First-principles data

PET-OMAD-S (machine-learned potential) predicts that B3NP2 (space group Imm2, #44) has a Hill-averaged shear modulus GH of 166.9 GPa, a Young's modulus (Voigt–Reuss–Hill average) of 392.5 GPa, a νH of 0.176, an empirical-model Hv of 25.20 GPa, a vL (polycrystal) of 11.60 km s⁻¹ and a transverse wave speed cT in a polycrystalline solid of 7.276 km s⁻¹.
PET-OMat-S (machine-learned potential) predicts that Ga4AsSb3 (space group P-43m) has a Hill-averaged shear modulus GH of 29.91 GPa, a Young's modulus (Voigt–Reuss–Hill average) of 74.08 GPa, a second-order elastic constant C11 of 74.93 GPa, a second-order elastic constant C12 of 33.34 GPa and a second-order elastic constant C44 of 38.16 GPa.
PET-OMat-S (machine-learned potential) predicts that Ga3Al3N4As2 (space group Pmm2, #25) has a Hill-averaged shear modulus GH of 58.45 GPa, a Young's modulus (Voigt–Reuss–Hill average) of 150.5 GPa, a νH of 0.287, an empirical-model Hv of 8.826 GPa, a vL (polycrystal) of 6.437 km s⁻¹ and a transverse wave speed cT in a polycrystalline solid of 3.517 km s⁻¹.
GFN1-xTB (tight binding) gives ordered In0.4Ga0.6P (space group R3m, #160) a Hill-averaged shear modulus GH of 33.23 GPa, a Young's modulus (Voigt–Reuss–Hill average) of 86.21 GPa, a second-order elastic constant C11 of 117.5 GPa, a second-order elastic constant C12 of 46.22 GPa, a second-order elastic constant C13 of 43.09 GPa and a second-order elastic constant C33 of 138.4 GPa.
PET-OMat-S (machine-learned potential) gives Pt6GeSi2 (space group P-6) a Hill-averaged shear modulus GH of 39.14 GPa, a Young's modulus (Voigt–Reuss–Hill average) of 110.0 GPa, a second-order elastic constant C11 of 252.0 GPa, a second-order elastic constant C12 of 206.7 GPa, a second-order elastic constant C13 of 156.4 GPa and a second-order elastic constant C33 of 217.0 GPa.
Experiment gives CuBr (F-43m) a C11 of 43.5 GPa, a C12 of 34.9 GPa and a C44 of 14.7 GPa. DFT-PBE predicts that gamma-CuBr (space group F-43m) has a Hill-averaged shear modulus GH of 11.67 GPa, a Young's modulus (Voigt–Reuss–Hill average) of 32.09 GPa, a second-order elastic constant C11 of 51.50 GPa, a second-order elastic constant C12 of 38.65 GPa and a second-order elastic constant C44 of 17.39 GPa.
As measured, AlAs (F-43m) has a shear modulus of 44 GPa, a Young's modulus of 116 GPa and a Knoop hardness of 5 GPa. As measured, AlAs (zincblende, F-43m) has a Poisson's ratio of 0.3. DFT (r2SCAN) gives AlAs (space group Pa-3) a Hill-averaged shear modulus GH of 50.28 GPa, a Young's modulus (Voigt–Reuss–Hill average) of 122.7 GPa, an energy difference ΔE with respect to the wurtzite phase of 172.5 meV per atom, a νH of 0.220 and an empirical-model Hv of 7.592 GPa.
MACE-MPA-0 (machine-learned potential) gives NiCu2 (space group Fm-3m) a Hill-averaged shear modulus GH of 6.54 GPa, a Young's modulus (Voigt–Reuss–Hill average) of 19.19 GPa, a second-order elastic constant C11 of 106.8 GPa, a second-order elastic constant C12 of 93.53 GPa and a second-order elastic constant C44 of 6.49 GPa.
PET-OMAD-S (machine-learned potential) predicts that Hf3Ti5N8 (space group Pmmm) has a Hill-averaged shear modulus GH of 154.8 GPa, a Young's modulus (Voigt–Reuss–Hill average) of 387.7 GPa, a νH of 0.252, a vL (polycrystal) of 7.191 km s⁻¹, a transverse wave speed cT in a polycrystalline solid of 4.141 km s⁻¹ and an elastic Debye temperature θD of 631.4 K.
MACE-MPA-0 (machine-learned potential) predicts that the lithium silver selenide LiAgSe (space group F-43m, #216) (on the lattice of LiAgS) has a Hill-averaged shear modulus GH of 12.95 GPa, a Young's modulus (Voigt–Reuss–Hill average) of 36.79 GPa, a second-order elastic constant C11 of 92.04 GPa, a second-order elastic constant C12 of 70.16 GPa, a second-order elastic constant C44 of 14.49 GPa and a νH of 0.421.
MACE-MPA-0 (machine-learned potential) gives the Ti-Nb compound Ti2Nb5 (space group C2/m, #12) a Hill-averaged shear modulus GH of 19.78 GPa and a Young's modulus (Voigt–Reuss–Hill average) of 56.61 GPa.
DFT-PBEsol gives the barium indium tantalum oxide Ba2InTaO6 (space group P4/mmm, #123) a Hill-averaged shear modulus GH of 86.13 GPa, a Young's modulus (Voigt–Reuss–Hill average) of 217.2 GPa, a second-order elastic constant C11 of 311.8 GPa, a second-order elastic constant C12 of 93.46 GPa and a second-order elastic constant C13 of 82.38 GPa.